According to Boltzmann equation in r2SCAN, hexagonal Mg2Ge3O8 (P63mc) (temperature: 300) has a mean lattice thermal conductivity in r2SCAN at 300 K of 13.44 W/(m K), a lattice thermal conductivity in its worst direction at 300 K by the Boltzmann equation in r2SCAN of 9.37 W/(m K), a ratio of the best direction's lattice thermal conductivity to the worst's at 300 K by the Boltzmann equation in r2SCAN of 1.65, a mean width of the phonons, as a share of their frequency, at 300 K by the Boltzmann equation in r2SCAN of 1.32 % and a share of the lattice thermal conductivity that is tunnelling between modes at 300 K by the Boltzmann equation in r2SCAN of 4.15 %. At the Boltzmann equation in r2SCAN level, Cd3MnTe4 (I-42m) (temperature: 300) (remark: without scattering by spins) shows a mean lattice thermal conductivity in r2SCAN at 300 K of 4.9 W/(m K), a lattice thermal conductivity in its worst direction at 300 K by the Boltzmann equation in r2SCAN of 4.74 W/(m K) and a ratio of the best direction's lattice thermal conductivity to the worst's at 300 K by the Boltzmann equation in r2SCAN of 1.05. At the Boltzmann equation in r2SCAN level, orthorhombic MgAl2GeN4 (Pmn21) (temperature: 300) shows a mean lattice thermal conductivity in r2SCAN at 300 K of 88.6 W/(m K), a lattice thermal conductivity in its worst direction at 300 K by the Boltzmann equation in r2SCAN of 83.68 W/(m K), a ratio of the best direction's lattice thermal conductivity to the worst's at 300 K by the Boltzmann equation in r2SCAN of 1.10, a mean width of the phonons, as a share of their frequency, at 300 K by the Boltzmann equation in r2SCAN of 0.30 % and a share of the lattice thermal conductivity that is tunnelling between modes at 300 K by the Boltzmann equation in r2SCAN of 0.24 %. According to Boltzmann equation in r2SCAN, orthorhombic MgZnO2 (Pna21) (temperature: 300) has a mean lattice thermal conductivity in r2SCAN at 300 K of 24.93 W/(m K), a lattice thermal conductivity in its worst direction at 300 K by the Boltzmann equation in r2SCAN of 23.62 W/(m K), a ratio of the best direction's lattice thermal conductivity to the worst's at 300 K by the Boltzmann equation in r2SCAN of 1.14, a mean width of the phonons, as a share of their frequency, at 300 K by the Boltzmann equation in r2SCAN of 0.87 % and a share of the lattice thermal conductivity that is tunnelling between modes at 300 K by the Boltzmann equation in r2SCAN of 1.01 %. According to Boltzmann equation in r2SCAN, tetragonal Cu3PSe4 (copper selenophosphate) (I-42m) (temperature: 300) has a mean lattice thermal conductivity in r2SCAN at 300 K of 3.24 W/(m K), a lattice thermal conductivity in its worst direction at 300 K by the Boltzmann equation in r2SCAN of 3.13 W/(m K), a ratio of the best direction's lattice thermal conductivity to the worst's at 300 K by the Boltzmann equation in r2SCAN of 1.05, a mean width of the phonons, as a share of their frequency, at 300 K by the Boltzmann equation in r2SCAN of 3.87 % and a share of the lattice thermal conductivity that is tunnelling between modes at 300 K by the Boltzmann equation in r2SCAN of 3.84 %. According to Boltzmann equation in r2SCAN, Ag2MgGeTe4 (I-4) (temperature: 300) has a mean lattice thermal conductivity in r2SCAN at 300 K of 1 W/(m K), a lattice thermal conductivity in its worst direction at 300 K by the Boltzmann equation in r2SCAN of 1.03 W/(m K), a ratio of the best direction's lattice thermal conductivity to the worst's at 300 K by the Boltzmann equation in r2SCAN of 1.05, a mean width of the phonons, as a share of their frequency, at 300 K by the Boltzmann equation in r2SCAN of 4.04 % and a share of the lattice thermal conductivity that is tunnelling between modes at 300 K by the Boltzmann equation in r2SCAN of 7.54 %. According to Boltzmann equation in r2SCAN, cubic Co3Sn7 (Im-3m) (temperature: 300) (remark: without scattering by electrons; metallic, and in good metals electrons carry most of the heat; the lattice part leaves out scattering by electrons, so may be too high) has a mean lattice thermal conductivity in r2SCAN at 300 K of 2.18 W/(m K), a lattice thermal conductivity in its worst direction at 300 K by the Boltzmann equation in r2SCAN of 2.18 W/(m K) and a ratio of the best direction's lattice thermal conductivity to the worst's at 300 K by the Boltzmann equation in r2SCAN of 1.00. At the Boltzmann equation in r2SCAN level, LaVO4 (P21/c) (temperature: 300) shows a mean lattice thermal conductivity in r2SCAN at 300 K of 2.21 W/(m K), a lattice thermal conductivity in its worst direction at 300 K by the Boltzmann equation in r2SCAN of 1.94 W/(m K), a ratio of the best direction's lattice thermal conductivity to the worst's at 300 K by the Boltzmann equation in r2SCAN of 1.32, a mean width of the phonons, as a share of their frequency, at 300 K by the Boltzmann equation in r2SCAN of 3.07 % and a share of the lattice thermal conductivity that is tunnelling between modes at 300 K by the Boltzmann equation in r2SCAN of 19.43 %. At the Boltzmann equation in r2SCAN level, orthorhombic Cd2ZnS3 (Cmc21) (temperature: 300) shows a mean lattice thermal conductivity in r2SCAN at 300 K of 9.02 W/(m K), a lattice thermal conductivity in its worst direction at 300 K by the Boltzmann equation in r2SCAN of 8.44 W/(m K), a ratio of the best direction's lattice thermal conductivity to the worst's at 300 K by the Boltzmann equation in r2SCAN of 1.12, a mean width of the phonons, as a share of their frequency, at 300 K by the Boltzmann equation in r2SCAN of 0.95 % and a share of the lattice thermal conductivity that is tunnelling between modes at 300 K by the Boltzmann equation in r2SCAN of 0.95 %. At the Boltzmann equation in r2SCAN level, tetragonal Ba3Sn2 (P4/mbm) (temperature: 300) (remark: without scattering by electrons or spins; metallic, and in good metals electrons carry most of the heat; the lattice part leaves out scattering by electrons, so may be too high) shows a mean lattice thermal conductivity in r2SCAN at 300 K of 0.90 W/(m K), a lattice thermal conductivity in its worst direction at 300 K by the Boltzmann equation in r2SCAN of 0.87 W/(m K) and a ratio of the best direction's lattice thermal conductivity to the worst's at 300 K by the Boltzmann equation in r2SCAN of 1.02. At the Boltzmann equation in r2SCAN level, tetragonal MgMnTe2 (I-42d) (temperature: 300) (remark: without scattering by spins) shows a mean lattice thermal conductivity in r2SCAN at 300 K of 12.0 W/(m K), a lattice thermal conductivity in its worst direction at 300 K by the Boltzmann equation in r2SCAN of 11.78 W/(m K) and a ratio of the best direction's lattice thermal conductivity to the worst's at 300 K by the Boltzmann equation in r2SCAN of 1.03. In experiments on Lu2Si2O7 (C2/m), the thermal conductivity is 8.7 W/(m K) (polycrystal, 295 K, steady-state thermoreflectance). According to Boltzmann equation in r2SCAN, monoclinic Lu2Si2O7 (lutetium pyrosilicate) (C2/m) (temperature: 300) has a mean lattice thermal conductivity in r2SCAN at 300 K of 9.24 W/(m K), a lattice thermal conductivity in its worst direction at 300 K by the Boltzmann equation in r2SCAN of 7.26 W/(m K), a ratio of the best direction's lattice thermal conductivity to the worst's at 300 K by the Boltzmann equation in r2SCAN of 1.56, a mean width of the phonons, as a share of their frequency, at 300 K by the Boltzmann equation in r2SCAN of 1.65 % and a share of the lattice thermal conductivity that is tunnelling between modes at 300 K by the Boltzmann equation in r2SCAN of 2.43 %. According to Boltzmann equation in r2SCAN, orthorhombic CuGeAsS (Pca21) (temperature: 300) has a mean lattice thermal conductivity in r2SCAN at 300 K of 8.89 W/(m K), a lattice thermal conductivity in its worst direction at 300 K by the Boltzmann equation in r2SCAN of 8.36 W/(m K), a ratio of the best direction's lattice thermal conductivity to the worst's at 300 K by the Boltzmann equation in r2SCAN of 1.10, a mean width of the phonons, as a share of their frequency, at 300 K by the Boltzmann equation in r2SCAN of 1.64 % and a share of the lattice thermal conductivity that is tunnelling between modes at 300 K by the Boltzmann equation in r2SCAN of 1.79 %. According to Boltzmann equation in r2SCAN, MgHgZn2Se4 (I-4) (temperature: 300) has a mean lattice thermal conductivity in r2SCAN at 300 K of 2.3 W/(m K), a lattice thermal conductivity in its worst direction at 300 K by the Boltzmann equation in r2SCAN of 2.16 W/(m K), a ratio of the best direction's lattice thermal conductivity to the worst's at 300 K by the Boltzmann equation in r2SCAN of 1.12, a mean width of the phonons, as a share of their frequency, at 300 K by the Boltzmann equation in r2SCAN of 2.10 % and a share of the lattice thermal conductivity that is tunnelling between modes at 300 K by the Boltzmann equation in r2SCAN of 4.00 %. According to Boltzmann equation in r2SCAN, monoclinic Y2GeO5 (yttrium oxyorthogermanate) (C2/c) (temperature: 300) has a mean lattice thermal conductivity in r2SCAN at 300 K of 3.04 W/(m K), a lattice thermal conductivity in its worst direction at 300 K by the Boltzmann equation in r2SCAN of 2.86 W/(m K), a ratio of the best direction's lattice thermal conductivity to the worst's at 300 K by the Boltzmann equation in r2SCAN of 1.09, a mean width of the phonons, as a share of their frequency, at 300 K by the Boltzmann equation in r2SCAN of 2.22 % and a share of the lattice thermal conductivity that is tunnelling between modes at 300 K by the Boltzmann equation in r2SCAN of 18.00 %. At the Boltzmann equation in r2SCAN level, triclinic Mg4GeN4 (P-1) (temperature: 300) shows a mean lattice thermal conductivity in r2SCAN at 300 K of 13.77 W/(m K), a lattice thermal conductivity in its worst direction at 300 K by the Boltzmann equation in r2SCAN of 12.39 W/(m K), a ratio of the best direction's lattice thermal conductivity to the worst's at 300 K by the Boltzmann equation in r2SCAN of 1.22, a mean width of the phonons, as a share of their frequency, at 300 K by the Boltzmann equation in r2SCAN of 1.10 % and a share of the lattice thermal conductivity that is tunnelling between modes at 300 K by the Boltzmann equation in r2SCAN of 3.85 %.